[r2SCAN] MoReTe4 in P-6m2: magnetic moment = 0.17 μB/atom
[LDA] VNb3S4Se4 in P-3m1 (remark: doubtful: it includes the strain energy of another functional's geometry): formation energy = -0.97 eV/atom
[PBEsol] CuAlTi2O6 in R3, +2.4% biaxial strain in the (0001) plane (remark: doubtful): static dielectric constant = 32.3
[r2SCAN] Pb3CdTaP4 in P-43m, at 8 GPa: density of states within about 0.2 eV of the Fermi level = 0.524 states/eV per atom
[MACE-MPA-0 (machine-learned potential)] ordered InGa0.5Al0.5O3 in Cm: shear modulus (Hill average) = 40.37 GPa, Young's modulus (Hill average) = 110.8 GPa
[PBEsol] GeSi2O6 in C2: volume = 13.1 Å³/atom
[CHGNet 0.3.0 (machine-learned potential)] RuNiGe2 in Pmn21, at 5 GPa: volume = 14.0 Å³/atom
[PBEsol] Sc2Ge2O7 in Fd-3m, -1.6% biaxial strain in the (111) plane: volume = 9.9 Å³/atom
[SevenNet-l3i5 (machine-learned potential)] Na3CaYSe4 in P-43m (remark: without LO-TO splitting): highest zone-center phonon = 241 cm-1
[SevenNet-0 (machine-learned potential)] Ta2Nb2VMoN6 in P-6: volume = 11.3 Å³/atom
[PBEsol] Sc2YN3 in P-3m1 (remark: without LO-TO splitting): highest zone-center phonon = 615 cm-1
[PBEsol] YLu2F9 in P-3m1: lowest optical phonon at the zone centre (negative if imaginary) = 32.08 cm⁻¹, mean electronic relative permittivity = 2.415
[PBEsol] AgCrF3 in I4/mcm, no spin: density of states within about 0.2 eV of the Fermi level = 1.480 states/eV per atom, energy relative to the ferromagnetic start = 1805 meV per Cr atom
[WC] Ni2Ag3Cu2Ga in Pmmm, at 3 GPa: density of states at the Fermi level = 0.301 states/eV per atom
[PBE] CsCu2Cl3 in Cmcm: volume = 28.4 Å³/atom [experiment: volume 26.32 Å³/atom (diffraction)]
[PBEsol] Nb5C2N3 in R-3m, +2.4% biaxial strain in the (0001) plane: density of states within about 0.2 eV of the Fermi level = 0.443 states/eV per atom, energy relative to the unstrained cell = 18.15 meV/atom, mean in-plane stress, positive in tension = 11.45 GPa